Calculated properties

Hf5In2 [C2/m] | GGA-PBEsol | cell volume per atom: 21 Å³ per atom
IrRh2In3 [Cmmm] | PET-OMat-S (machine-learned potential) | cell volume per atom: 17 Å³ per atom
CoNi2CuPt [C2] | PET-OMat-S (machine-learned potential) | cell volume per atom: 12 Å³ per atom
Ti6Nb3Fe2Co [Cmmm] | GGA-PBEsol | cell volume per atom: 15 Å³ per atom
In2Te3 [R-3c] | SevenNet-l3i5 (machine-learned potential) | cell volume per atom: 34 Å³ per atom; vs measured: In2Te3 (F-43m): volume = 35.18 Å³/atom (diffraction)
RhAsP [P21/c] | PET-OMAD-S (machine-learned potential) | cell volume per atom: 16 Å³ per atom
NiBiTe [Pmn21] | GGA-PBEsol | cell volume per atom: 23 Å³ per atom
Y2Rh2In [Immm] | r2SCAN+D3(BJ) | cell volume per atom: 21 Å³ per atom
Ba2NF [R-3m] | PET-MAD-S 1.6 (machine-learned potential) | cell volume per atom: 23 Å³ per atom
Rb3K5Pd4S4Se4 [P1] | GGA-PBEsol | cell volume per atom: 26 Å³ per atom
Ni3AgCoCuSn2 [Pm] | r2SCAN meta-GGA (remark: doubtful) | cell volume per atom: 14 Å³ per atom
ZrTi3N4H4 [I4mm] | GGA-PBEsol | cell volume per atom: 10 Å³ per atom
Co2Pt3Ni4 [C2/m] | GGA-PBEsol | cell volume per atom: 12 Å³ per atom
chalcopyrite-type ZnSiP2 | mBEEF | cell volume per atom: 19 Å³ per atom
ordered PbSe0.5Te0.5 [Pmmn] | PET-OMat-S (machine-learned potential) | cell volume per atom: 33 Å³ per atom
MoPt3 [I4/mmm] | GGA-PBEsol | cell volume per atom: 15 Å³ per atom
Sr4SiGeO8 [F222] | r2SCAN meta-GGA | cell volume per atom: 16 Å³ per atom
Cs3InBr4 [I4/mmm] | GGA-PBEsol | cell volume per atom: 43 Å³ per atom
Nb4CoPt3Ge4 [Pm] | SevenNet-l3i5 (machine-learned potential) | cell volume per atom: 16 Å³ per atom
MnIn [P4/mmm] | HSE06 hybrid DFT (remark: doubtful) | cell volume per atom: 20 Å³ per atom
In2Ga2STe3 [Cm] | PET-MAD-S 1.6 (machine-learned potential) | cell volume per atom: 26 Å³ per atom
ordered AlP0.4Sb0.6 [R3m] | HSE06 hybrid DFT | cell volume per atom: 26 Å³ per atom
ordered Ba0.75Sr0.25 [C2/m] | r2SCAN meta-GGA | cell volume per atom: 65 Å³ per atom
Mg4CdHg5S2Se8 [Pm] | GGA-PBEsol | cell volume per atom: 27 Å³ per atom
WMoCrC3 [Amm2] | MS-B86bl | cell volume per atom: 10 Å³ per atom
BN [P-6m2] | r2SCAN+rVV10 | cell volume per atom: 9 Å³ per atom; vs measured: BN (F-43m): volume = 5.91 Å³/atom (diffraction)
Ba2Ir2BGe2 [C2/m] | PET-OMAD-S (machine-learned potential) | cell volume per atom: 23 Å³ per atom
LiScRu2O6 [Pmc21] | SevenNet-l3i5 (machine-learned potential) | cell volume per atom: 10 Å³ per atom
HfTi2N3 [C2/m] | GGA-PBEsol | cell volume per atom: 10 Å³ per atom
InGa2P2As [Imm2] | r2SCANh | cell volume per atom: 23 Å³ per atom
Tl2CSe3 [C2/c] | r2SCAN meta-GGA | cell volume per atom: 28 Å³ per atom
ScMo5 [C2/m] | MACE-MPA-0 (machine-learned potential) | cell volume per atom: 16 Å³ per atom